Computed values

## PbGe5C2 [P3m1, #156]
GFN1-xTB (tight binding) results
electronic DOS in a window of about ±0.4 eV centered on the Fermi energy: 0.170 states/eV per atom
Hill shear modulus: 15.31 GPa
modulus of elasticity (Hill average): 42.14 GPa
elastic constant C11: 119.4 GPa
elastic constant C12: 46.37 GPa
elastic constant C13: 20.21 GPa

## Ga3NP2 [P3m1, #156]
PET-MAD-S 1.6 (machine-learned potential) results
Hill shear modulus: 58.15 GPa
modulus of elasticity (Hill average): 146.3 GPa
elastic constant C11: 177.9 GPa
elastic constant C12: 63.97 GPa
elastic constant C13: 49.73 GPa
elastic constant C33: 226.6 GPa

## Ba2HfPbO6 [P4/mmm], +2% biaxial strain in the (001) plane
PET-MAD-S 1.6+D3(BJ) (machine-learned potential) results
lowest q = 0 optical phonon frequency ν_opt (minus sign if imaginary): 68.68 cm^-1

## IrPt [R-3m, #166], -1.5% biaxial strain in the (10-10) plane
r2SCAN meta-GGA results
volume: 14.6 Å^3/atom

## KLaZr2O6 [Pmm2, #25]
HSE06 hybrid DFT results
computed minimum vertical band gap: 5.194 eV

## zinc-blende CuCl [F-43m, #216], started as R3m
DFT (PBEsol) results
remark: doubtful
longitudinal sound velocity vl (polycrystalline): 4.130 km/s
experiment: longitudinal speed of sound 3.512 km/s (zincblende, Hill average from single-crystal stiffnesses, ultrasonic pulse)

## KMnSe2 [R3m, #160]
PET-OMat-S (machine-learned potential) results
remark: not the ground state
volume: 24.8 Å^3/atom

## PbCdS2 [Cm, #8]
r2SCAN+rVV10 results
remark: doubtful: it includes the strain energy of another functional's geometry
ΔEf: -0.64 eV per atom

## TiVC2 [R-3m, #166]
DFT (PBE) results
ΔEf: -0.68 eV per atom

## zinc-blende GaP
DFT-LDA results
volume: 19.9 Å^3/atom
experiment: volume 20.24 Å³/atom (diffraction)

## SnO [Pmn21, #31], +1% biaxial strain in the (010) plane, other dimensions held
HSE06@PBE results
computed minimum vertical band gap: 2.652 eV
experiment: unstrained SnO (P4/nmm): smallest direct gap 2.27 eV

## GeSe [P63mc, #186]
rev-vdW-DF2 results
relative energy E_rel (reference: R3m structure): 164.3 meV per atom